First-principles data

Q: What does GGA-PBE give for the (11-20) surface of Ga4AlAs5 (R3m) (4.1 Å thick film)?
A: The average nearest-neighbor distance is 2.426 Å, the distance between the top and bottom atomic planes of the slab is 2.540 Å and the shortest interatomic distance is 2.418 Å.

Q: What does GGA-PBEsol give for the (11-20) surface of Cd2AsI (R3m) (4.5 Å thick film)?
A: The surface energy is 0.18 J m⁻².

Q: What does GGA-PBEsol give for the (11-20) surface of Al2PAs (R3m) (5.9 Å thick film)?
A: The surface energy is 0.94 J m⁻².

Q: What does rigid-ion Morse (force field) give for SrCaSn2O6 (Fm-3m)?
A: The G_H is 93.62 GPa, the E_VRH is 234.3 GPa, the maximum zone-centre phonon frequency ω_max of the modelled cell is 911.1 cm-1, the Poisson's ratio (Voigt–Reuss–Hill average) is 0.251, the aggregate compressional wave velocity V_P is 6.973 km/s and the transverse acoustic velocity v_T in polycrystalline form is 4.019 km/s.

Q: What does vdW-DF-cx give for TiPdSi2 (P21/m) (remark: doubtful: it includes the strain energy of another functional's geometry)?
A: The ΔH_f is -0.51 eV atom⁻¹.

Task: estimate the rev-vdW-DF2 result for an atomically thin sheet of PtAsF (P3m1) (thickness of 2 layers) (remark: doubtful).
Answer: ionization potential 4.52 eV

Task: estimate the HSE06 result for alpha-cristobalite SiO2 (P41212).
Answer: calculated lowest direct bandgap 7.421 eV
Experimentally, SiO2 (P42/mnm) has an optical gap of 8.75 eV (single crystal, 290 K, optical absorption threshold).

Task: estimate the GGA-PBE result for substitutional bismuth on the tellurium site (Bi_Te) (3-fold site) in a sheet of Sb2Te3 (1/21 substitution) (remark: doubtful).
Answer: vacuum work function 4.98 eV